crystal & space group & system & experiment & method & result \\
\hline
SrZnSSe & R3m & - & - & HSE06 & calculated VBM–CBM gap 2.69 eV \\
TiRuPt2Si5 & P3m1 & +1.5% uniaxial strain along [0001] & - & PBEsol & electronic DOS in a window of about ±0.2 eV centered on the Fermi energy 0.358 states/eV per atom; E(ε) − E(0) 1.751 meV per atom; σ_uniaxial (tensile > 0) 2.397 GPa \\
C6H4ClNO2 & P1 & at 6 GPa & C6H4ClNO2 (P1) at ambient pressure: volume 11.08 Å³/atom (90 K, diffraction) & r2SCAN+D3(BJ) & volume 8.7 Å³/atom \\
Cr2GaC MAX phase & - & -3% biaxial strain in the (0001) plane & unstrained Cr2GaC (P63/mmc): a = 2.885, c = 12.606 Å (295 K, powder XRD), density 6.81 g/cm³ (theoretical density from lattice parameters) & r2SCAN & lattice parameter a 2.769 angstrom; unit cell dimension c 12.69 angstrom; mass per unit volume 7.321 g/cm³; avg. NN distance rNN 2.110 angstrom; minimum distance from C to its nearest neighbors 1.942 angstrom; distance from C to its farthest first-shell neighbor 1.942 angstrom \\